Computed values

RPBE gives C8GeSi10Sn [P1, no. 1] (remark: doubtful: it includes the strain energy of another functional's geometry) an enthalpy of mixing ΔH_mix from the Cm end members Si5C4Ge and Si5C4Sn of 1.859 meV per atom.
PBEsol gives AsGaInSb [P3m1, no. 156] an atomic volume of 29 A^3/atom.
PBEsol predicts that a Sn_Hf center (site 1 of 2) in ordered Hf0.5Zr0.5N [P4/nmm, no. 129] (Sn doping level: 12.5%) has an a of 3.207 Å, a lattice constant c of 18.24 Å, an average distance from the dopant site to its 6 nearest neighbors of 2.289 Å and a relative change in volume per atom of 1.360 %.
PBEsol predicts that a 2D slab of α-GeSe (1-layer-thick film) has an ionization potential (IP) of 4.6 eV. As measured, GeSe (orthorhombic (GeS-type, Pnma)) has an ionisation energy of 5.47 eV (photoemission).
LDA gives C3NTi4 [Pm-3m, no. 221] an E_form of -1.3 eV/atom.
r2SCAN gives the (010) facet of MnP-type AsCr (slab thickness = 5.4 Å) an E_vac − E_F of 4.7 eV.
PET-OMat-S (machine-learned potential) gives the (0001) facet of beta-N4Si3 (slab thickness = 7.3 Å) a surface energy of 2.7 J/m². Measurements on N4Si3 (phase not stated) find a mean surface energy of 1.8 J/m² (clean powder surface).
PBEsol predicts that the (110) facet of Mn3Si [Fm-3m, no. 225] (slab thickness = 7.9 Å) has a near-E_F spin polarization of 12.26 %.